At the DFT-PBE level, monoclinic Ga₃AlO₆ (Cm) (+4.5% shear strain between [100] and [010]) shows an E(ε) − E(0) of 6.474 meV/atom and a stress in shear of 4.354 GPa.
According to revTPSS, hexagonal WSb (P6₃/mmc) (on the lattice of CrSb) (remark: doubtful) has an average vF of 3.300 10⁵ m/s.
According to PET-OMat-S (machine-learned potential), Mg2Cd2HgTe5 (P3m1) has an average volume per atom of 35.7 Å^3/atom.
According to MACE-MPA-0 (machine-learned potential), tetragonal BaCaCr₂O₆ (P4/mmm) (remark: not the ground state; without LO-TO splitting) has an ω_max(Γ) of 444 cm⁻¹.
When HfN (Fm-3m) is measured, the C11 is 679 GPa (rock salt) and the Poisson's ratio is 0.28 (sound velocity). At the DFT-PBEsol level, B1 hafnium nitride (remark: doubtful) shows an elastic stiffness c11 of 657.0 GPa, a Poisson's ratio from the Hill-averaged bulk and shear moduli of 0.257 and a polycrystalline P-wave velocity of 6.073 km/s.
At the DFT-PBEsol level, tetragonal Li₂PdH₄ (I4/mmm) shows a directional harmonic mean hole mass ⟨1/mh*⟩⁻¹ of 1.100 m₀, a G_Hill of 13.72 GPa, a Hill Young's modulus EH of 36.14 GPa, an elastic stiffness c11 of 92.29 GPa and an elastic stiffness c12 of 5.87 GPa.
At the DFT-PBEsol level, Rh4SiAs (R-3m) shows an average volume per atom of 14.8 Å^3/atom.
According to DFT-PBEsol, cubic CaSrHg₂ (Fm3̄m) has a density ρ of 7.763 g cm⁻³, a mean distance to the closest neighbouring atom of 3.324 angstrom, a cell length a of 7.678 angstrom and an average distance from the Ca site to its 8 nearest neighbors of 3.324 angstrom.
At the MACE-MPA-0 (machine-learned potential) level, orthorhombic W₂MoSi₆ (C222) (+1.5% uniaxial strain along [100]) shows an average volume per atom of 13.5 Å^3/atom.
According to DFT (LDA), orthorhombic Ni₃Zn₃Sn₂ (Pmm2) (remark: doubtful: it includes the strain energy of another functional's geometry) has an E_form of -0.03 eV atom⁻¹.
As measured, Sr2InTaO6 (Fm-3m) has a = 8.212 Å (diffraction). At the DFT-r2SCAN level, cubic Sr₂InTaO₆ (Fm3̄m) shows a cell length a of 8.188 angstrom, a density ρ of 6.861 g cm⁻³ and a mean distance to the closest neighbouring atom of 2.173 angstrom.
At the DFT-PBEsol level, trigonal CsAu₃S₂ (P3̄m1) shows an effective mass of electrons of 0.34 m₀.
At the r2SCAN+rVV10 level, monoclinic Ti₂SiGe (C2/m) shows a density of states within about 0.2 eV of the Fermi energy of 0.484 states/eV per atom.
At the WC level, GaP (P63/mmc) (remark: doubtful: it includes the strain energy of another functional's geometry) shows an E − EZB of 391.3 meV/atom.
At the DFT-r2SCAN level, a 2D form of MgPbO₂ (remark: doubtful) shows an ionisation energy of 4.99 eV.
According to DFT-PBEsol, trigonal Al₃As₂Sb (P3m1) (remark: doubtful) has an effective mass of electrons of 0.10 m₀.
According to MEAM (force field), tetragonal MnFeCo₆ (P4/mmm) (remark: without LO-TO splitting) has an ω_max(Γ) of 274 cm⁻¹.
At the DFT (LDA) level, rhombohedral Co₃Au₃Sn₂ (R3̄m) (remark: doubtful: it includes the strain energy of another functional's geometry) shows an E_form of 0.17 eV atom⁻¹.
According to PET-OMat-S (machine-learned potential), MnCoB2 (I-4m2) has a G_Hill of 144.5 GPa, a Hill Young's modulus EH of 369.9 GPa, an elastic stiffness c11 of 386.3 GPa, an elastic stiffness c12 of 248.9 GPa, an elastic stiffness c13 of 178.9 GPa and an elastic stiffness c33 of 545.1 GPa.
At the DFT-PBE level, monoclinic ZrTiN₂ (C2/m) shows an average volume per atom of 10.9 Å^3/atom.
According to DFT-PBE, trigonal Ta₄TiNbC₂N₄ (P3m1) has an average volume per atom of 11.0 Å^3/atom.
According to PBE+D3, trigonal Bi₆TeSe₅ (P3m1) (-1% biaxial strain in the (0001) plane) has an E(ε) − E(0) of 1.482 meV/atom and an avg. in-plane stress (+ = tension) of -0.773 GPa.
At the DFT-PBEsol level, hexagonal InGaO₃ (+1.5% uniaxial strain along [0001]) shows a wavenumber of the lowest-lying optical phonon at the Brillouin zone centre (negative if imaginary) of 81.96 cm⁻¹, a one-third of the trace of the high-frequency dielectric tensor of 4.577 and a directionally averaged long-wavelength refractive index of 2.139.
At the LAK level, rhombohedral Ni₂H (R3̄m) (+1% uniaxial strain along [0001]) (remark: doubtful) shows an average volume per atom of 8.2 Å^3/atom.